First-principles data

According to rev-vdW-DF2, CdSnSe$_2$ [No. 99] (lattice fixed to that of CdSnS$_2$) has a mean distance to the nearest neighbour of 2.774 Å and a mean distance from the Se site to its 4 nearest neighbours of 2.814 Å.
At the MACE-MPA-0 (machine-learned potential) level, FeCo$_2$Ni$_4$Au [No. 25] (ε$_{biax}$ = -1% in the (100) plane) shows a volume of 11.9 Å³/atom.
According to PBEsol, BaSr2Ti3O9 [P-3m1] (+1% biaxial strain in the (0001) plane) has a hole mass (harmonic mean over directions) of 1.152 m_e, an energy relative to the unstrained cell of 2.576 meV/atom and a mean in-plane stress, positive in tension of 3.673 GPa.
According to PBE, L21 AuCuZn$_2$ has a density of states within about 0.2 eV of the Fermi level of 0.247 states/eV per atom, a mean Fermi velocity of 13.57 10⁵ m/s, an elastic constant C11 of 115.0 GPa, an elastic constant C12 of 117.4 GPa and an elastic constant C44 of 55.79 GPa.
According to PBEsol, hexagonal WC [P-6m2] has a density of states within about 0.2 eV of the Fermi level of 0.145 states/eV per atom, a shear modulus (Hill average) of 296.8 GPa, a Young's modulus (Hill average) of 717.4 GPa, an elastic constant C11 of 738.6 GPa, an elastic constant C12 of 243.3 GPa and an elastic constant C13 of 189.6 GPa. When it is measured, the shear modulus is 282 GPa (hexagonal), the Young's modulus is 708.04 GPa (hexagonal, 293 K), the C11 is 720 GPa (single crystal), the C12 is 254 GPa (single crystal) and the C13 is 267 GPa (single crystal).
At the r2SCAN level, Zr$_3$Sn$_3$N$_8$ [No. 44] (remark: doubtful) shows a mean electronic relative permittivity of 8.077.
At the PBE+U level, elpasolite Rb$_2$NaCrF$_6$ shows a lattice constant a of 8.592 Å. As measured, it has a = 8.418 Å (cubic elpasolite).
At the PBEsol level, sarcopside-type Ni$_3$P$_2$O$_8$ (under 3 GPa pressure) (remark: doubtful) shows a hole mass (harmonic mean over directions) of 1.823 m_e.
At the PBEsol level, rock-salt calcium selenide (under uniaxial strain of +2.4% in the [111] direction) shows a volume of 25.6 Å³/atom.
At the EAM (force field) level, AlNi2Cu2 [R-3m] (remark: doubtful: it relaxed to a cell whose proportions differ from the given one's by over 8%) shows a shear modulus (Hill average) of 39.41 GPa, a Young's modulus (Hill average) of 103.5 GPa, an elastic constant C11 of 163.1 GPa, an elastic constant C12 of 67.30 GPa, an elastic constant C13 of 48.92 GPa and an elastic constant C33 of 173.3 GPa.
At the LDA+U level, NbHfO4 [Cmmm, No. 65] (at p = 8 GPa) shows a computed band gap of 0.00 eV.
At the PBEsol level, In$_2$AlAsBi$_2$ [No. 156] (under 2 GPa pressure) shows a volume of 31.2 Å³/atom.
According to PBE, ordered ZnSe$_{0.75}$S$_{0.25}$ [No. 221] has a density of states within about 0.2 eV of the Fermi level of 0.258 states/eV per atom, a shear modulus (Hill average) of 34.58 GPa, a Young's modulus (Hill average) of 89.85 GPa, an elastic constant C11 of 116.4 GPa, an elastic constant C12 of 53.55 GPa and an elastic constant C44 of 36.85 GPa.
At the PET-OMat-S (machine-learned potential) level, Fe$_3$CoPt$_4$Mn$_4$ [No. 25] shows a formation energy of -0.12 eV/atom.
According to PET-OMAD-S (machine-learned potential), WGeSi$_2$O$_8$ [No. 156] has a lowest optical phonon at the zone centre (negative if imaginary) of -149.3 cm⁻¹.
According to MACE-MPA-0 (machine-learned potential), Au$_2$AgInSn [No. 187] has a lowest optical phonon at the zone centre (negative if imaginary) of 28.23 cm⁻¹.
According to WC, PtCuSn$_2$ [No. 164] has a bulk modulus of 112 GPa.
At the MACE-MPA-0 (machine-learned potential) level, InBiO$_2$ [No. 99] shows a formation energy of -1.18 eV/atom.
At the rVV10 level, HfRu$_3$AlN$_3$ [No. 187] shows a volume of 12.3 Å³/atom.
According to Stillinger-Weber (force field), ordered Cd$_{0.875}$Hg$_{0.125}$S [No. 8] (remark: without LO-TO splitting) has a highest zone-center phonon frequency of 379 cm-1.
At the CHGNet 0.3.0 (machine-learned potential) level, InAsNi$_2$O$_6$ [No. 146] shows a lowest optical phonon at the zone centre (negative if imaginary) of 107.1 cm⁻¹.
According to PBEsol, zinc-blende aluminum phosphide [No. 216] (+1% (110) biaxial strain, out-of-plane dimension fixed) has an energy relative to the unstrained cell of 2.528 meV/atom and a mean in-plane stress, positive in tension of 2.010 GPa.
At the PBE level, Sn [Cmmm] shows a volume of 29.2 Å³/atom. Measurements on Sn (I41/amd) find a volume of 27.06 Å³/atom (298 K, diffraction).
At the r2SCAN level, VNbO4 [Cmmm] shows a formation energy of -2.78 eV/atom.
At the rigid-ion Morse (force field) level, TiSi2O6 [C222] (-1.6% uniaxial strain along [010]) shows an energy relative to the unstrained cell of 1.105 meV/atom and a uniaxial stress, positive in tension of -1.395 GPa.
According to r2SCAN, zinc-blende ZnSe [F-43m] (+1.2% biaxial strain in the (001) plane) has a volume of 22.8 Å³/atom. In the lab, unstrained ZnSe (F-43m) shows a volume of 22.55 Å³/atom (diffraction).
According to PBEsol, a freestanding sheet of In$_3$Se$_2$S has a mean electron effective mass of 0.20 m_e.
According to PBE, magnesite (MgCO3) [R-3c] (+3% biaxial strain in the (0001) plane, other dimensions held) (remark: without LO-TO splitting) has a highest zone-center phonon frequency of 1380 cm-1. In the lab, unstrained MgCO3 (R-3c) shows a highest zone-centre phonon of 1446 cm⁻¹ (single crystal, Raman).
According to PBEsol, α-manganese telluride [No. 194] (under uniaxial strain of +1% in the [1$\bar{1}$00] direction) (remark: doubtful) has a density of states within about 0.2 eV of the Fermi level of 0.196 states/eV per atom.
At the PBEsol level, BaCaRuO$_4$ [No. 107] (ε$_{biax}$ = -1% in the (001) plane) shows a volume of 13.4 Å³/atom.
At the r2SCAN+D3(BJ) level, AgAlSSe [No. 160] (ε$_{biax}$ = -1.5% in the (0001) plane) shows a volume of 22.7 Å³/atom.
At the rev-vdW-DF2 level, WTaSe$_2$Te$_2$ [No. 187] (under uniaxial strain of +1.6% in the [1$\bar{1}$00] direction) shows a lattice constant a of 3.532 Å, a lattice constant c of 13.45 Å, a density of 8.978 g/cm³, a mean distance to the nearest neighbour of 2.675 Å, a shortest distance from Se to its first shell of neighbours of 2.615 Å and a longest distance from Se to its first shell of neighbours of 2.628 Å.